When ordered GaSe0.5S0.5 (P3m1, No. 156) is calculated with HSE06@PBE, the theoretical energy band gap is 1.75 eV. When FeNi2 (I4/mmm, No. 139) (+2.4% biaxial strain in the (001) plane) is calculated with PBEsol, the DOS within ~0.2 eV of E_F is 0.778 states/eV per atom, the average band velocity magnitude at E_F is 3.752 10⁵ m/s, the spin polarization P close to the Fermi level is -54.02 %, the largest on-site spin moment is 2.597 μB, the energy relative to the unstrained structure is 9.185 meV atom⁻¹ and the average of the two in-plane principal stresses (tension taken as positive) is 5.758 GPa. When In3Al3AsSb5 (Pmm2, No. 25) (-1% biaxial strain in the (001) plane) is calculated with PBEsol, the energy relative to the unstrained structure is 1.382 meV atom⁻¹ and the average of the two in-plane principal stresses (tension taken as positive) is -0.734 GPa. When rutile hafnia is calculated with PET-OMAD-S (machine-learned potential), the cell volume per atom is 12.4 A^3/atom. In experiments on HfO2 (P21/c), the volume is 11.53 Å³/atom (diffraction). We ran EAM (force field) on MoCu (R-3m, No. 166) and found that its cell volume per atom is 15.2 A^3/atom. We ran PBEsol on ordered ScGa0.5Al0.5O3 (R3, No. 146) (at 2.5 GPa) and found that its cell volume per atom is 10.1 A^3/atom. We ran PET-OMat-S (machine-learned potential) on Mn2Fe3Pt3 (Pmm2, No. 25) and found that its lowest zone-centre optic mode frequency (negative when imaginary) is 77.02 cm⁻¹. When Hf2TiGeO8 (Cm, No. 8) (+0.5% biaxial strain in the (001) plane) is calculated with r2SCAN, the distance from oxygen to the furthest atom in its first coordination sphere is 2.232 Å and the strain component in the direction normal to (001) is -0.373 %. When GePb3 (P-4m2) is calculated with AM05, the cell volume per atom is 36.5 A^3/atom. When InGa2AlP4 (Cm) (-2% biaxial strain in the (010) plane) is calculated with PBE, the lattice parameter a is 12.90 Å, the b is 4.016 Å, the unit-cell edge length c is 6.752 Å, the mass per unit volume is 3.905 g/cm³, the average nearest-neighbor distance is 2.369 Å and the shortest P–X distance (X in the first shell) is 2.330 Å. We ran PET-OMat-S (machine-learned potential) on ZrSi2N4 (Pm) and found that its cell volume per atom is 12.4 A^3/atom. When In2GeSiO7 (Cm, No. 8) (+2.4% biaxial strain in the (010) plane) is calculated with SevenNet-l3i5 (machine-learned potential), the cell volume per atom is 13.2 A^3/atom. We ran PET-OMat-S (machine-learned potential) on HfSnS4 (I41/a, No. 88) (remark: without LO-TO splitting) and found that its highest optical phonon frequency at Γ is 371 cm⁻¹. When CdZnSn2O6 (R3) (-0.75% biaxial strain in the (10-10) plane) is calculated with LDA (remark: doubtful), the reciprocal of the direction-averaged inverse hole effective mass is 2.483 m_e. When MgZnO2 (P-4m2) (-0.5% biaxial strain in the (001) plane) is calculated with PBE, the lattice parameter a is 3.267 Å, the unit-cell edge length c is 4.584 Å, the mass per unit volume is 4.131 g/cm³, the average nearest-neighbor distance is 1.990 Å, the shortest O–X distance (X in the first shell) is 1.985 Å and the distance from oxygen to the furthest atom in its first coordination sphere is 2.006 Å. We ran Stillinger-Weber (force field) on Cd2ZnS2Se (P3m1, No. 156) (remark: without LO-TO splitting) and found that its highest optical phonon frequency at Γ is 439 cm⁻¹. We ran PBEsol on GaSbSTe2 (Pm) and found that its mass per unit volume is 5.634 g/cm³, its average nearest-neighbor distance is 2.575 Å, its lattice parameter a is 6.926 Å, its b is 4.098 Å, its unit-cell edge length c is 10.31 Å and its conventional-cell β is 105.3 °. We ran PBE on Ba2BiTaO6 (Fm-3m, No. 225) (on the lattice of Pb2BiTaO6) and found that its reciprocal of the direction-averaged inverse hole effective mass is 0.346 m_e. We ran r2SCAN on K2AuYCl6 (Fm-3m) (on the lattice of K2AuSbCl6) and found that its average nearest-neighbor distance is 2.839 Å and its average Y-site bond length (6 nearest neighbors) is 2.605 Å. When MnCoGe (P63/mmc, No. 194) (-2% biaxial strain in the (0001) plane) is calculated with PBEsol, the theoretical energy band gap is 0.00 eV. We ran PBEsol on β-titanium (at 20 GPa) and found that its DOS within ~0.2 eV of E_F is 1.718 states/eV per atom and its average band velocity magnitude at E_F is 3.696 10⁵ m/s. When a 2D sheet of ZrSnS2Se2 is calculated with HSE06 (remark: doubtful), the E_vac − E_VBM is 6.45 eV. When MnFeCo2 (P4mm) (+1% uniaxial strain along [100]) is calculated with MEAM (force field), the cell volume per atom is 11.5 A^3/atom. We ran PBE on In2GaAs2Sb (Imm2, No. 44) and found that its lattice parameter a is 4.371 Å, its b is 4.394 Å, its unit-cell edge length c is 18.61 Å, its mass per unit volume is 5.306 g/cm³, its average nearest-neighbor distance is 2.644 Å and its shortest As–X distance (X in the first shell) is 2.570 Å. When BaMnSb2 (I4/mmm, No. 139) (at 2 GPa) is calculated with WC, the theoretical energy band gap is 0.00 eV. When SnGe3Se4 (Pm) (+3.38% shear strain between [010] and [001]) is calculated with HSE06@PBE, the theoretical energy band gap is 1.07 eV. We ran PBE on ordered LuTa0.5Nb0.5O4 (C2, No. 5) and found that its mass per unit volume is 8.510 g/cm³, its average nearest-neighbor distance is 1.963 Å, its lattice parameter a is 7.017 Å, its b is 10.97 Å, its unit-cell edge length c is 5.079 Å and its conventional-cell β is 131.4 °. When gallium(III) arsenide (+1.5% biaxial strain in the (001) plane) is calculated with optB88-vdW, the cell volume per atom is 24.0 A^3/atom. Experimentally, unstrained GaAs (F-43m) has a volume of 22.59 Å³/atom (diffraction). We ran r²SCAN+rVV10 on rock salt sodium bromide (+3% uniaxial strain along [001]) and found that its cell volume per atom is 25.7 A^3/atom. Experimentally, unstrained NaBr (Fm-3m) has a volume of 26.64 Å³/atom (diffraction). When Al2PCl (P-6m2, No. 187) is calculated with rev-vdW-DF2, the reciprocal of the direction-averaged inverse hole effective mass is 0.781 m_e. We ran PBE on a sheet of ZrSSe (on the lattice of SnSSe) and found that its electron affinity is 5.14 eV. When CuAu-I-type GaAs0.5Sb0.5 (+2.4% biaxial strain in the (001) plane, other dimensions held) is calculated with r²SCAN+SOC, the energy relative to the unstrained structure is 11.96 meV atom⁻¹ and the average of the two in-plane principal stresses (tension taken as positive) is 2.938 GPa.